Q: What does PBE+D3(BJ)+SOC give for Li₃NaC₂O₆ (C2/m) (under 12 GPa pressure)?
A: The theoretical band gap is 4.28 eV.

Task: estimate the PET-OMat-S (machine-learned potential) result for MoWGeSi₃ (Amm2).
Answer: formation energy -0.29 eV/atom

Q: What does DFT-LDA give for CdI2-type tin diselenide (biaxially strained by +2% in the (0001) plane)?
A: The lowest optical phonon at the zone centre (negative if imaginary) is 133.7 cm⁻¹.

Task: estimate the SevenNet-l3i5 (machine-learned potential) result for In₂CO (P6̄m2).
Answer: lowest optical phonon at the zone centre (negative if imaginary) 109.7 cm⁻¹

Q: What does DFT-LDA give for Hg3Bi (Fm-3m) (remark: doubtful)?
A: The density of states within about 0.2 eV of the Fermi level is 0.450 states/eV per atom.

Task: estimate the DFT-LDA result for Hf2SC MAX phase (P63/mmc) (remark: doubtful: it includes the strain energy of another functional's geometry).
Answer: formation energy -1.59 eV/atom

Q: What does DFT (PBEsol) give for germanium monosulfide (R3m)?
A: The elastic constant C33 is 61.87 GPa, the elastic constant C44 is 56.74 GPa, the Poisson's ratio (Hill average) is 0.200, the longitudinal speed of sound in a polycrystal is 4.883 km/s, the transverse speed of sound in a polycrystal is 2.991 km/s and the elastic Debye temperature is 367.1 K.

Q: What does r2SCAN meta-GGA give for PdAuBi8 (C222)?
A: The density of states within about 0.2 eV of the Fermi level is 0.556 states/eV per atom.

Task: estimate the WC result for NbTiSr₂O₆ (P4/mmm) (biaxially strained by +0.8% in the (110) plane).
Answer: density of states within about 0.2 eV of the Fermi level 0.212 states/eV per atom, energy relative to the unstrained cell 1.916 meV/atom and mean in-plane stress, positive in tension 3.033 GPa

Task: estimate the DFT (PBE) result for AuGa3 (Fm-3m).
Answer: density of states within about 0.2 eV of the Fermi level 0.346 states/eV per atom and mean Fermi velocity 11.00 10⁵ m/s

Task: estimate the DFT-LDA result for In₃NPAs (P3m1).
Answer: formation energy -0.03 eV/atom

Task: estimate the MACE-MPA-0 (machine-learned potential) result for hexagonal close-packed zinc.
Answer: shear modulus (Hill average) 22.26 GPa, Young's modulus (Hill average) 58.84 GPa, elastic constant C11 130.2 GPa, elastic constant C12 55.50 GPa, elastic constant C13 44.05 GPa and elastic constant C33 44.12 GPa
Experimentally, it has a shear modulus of 40 GPa (hcp), a Young's modulus of 100 GPa (hexagonal, 293 K), a C11 of 161 GPa (hcp), a C12 of 36.4 GPa (single crystal, 300 K), a C13 of 50.1 GPa (single crystal, 298 K, adiabatic) and a C33 of 61 GPa (hcp).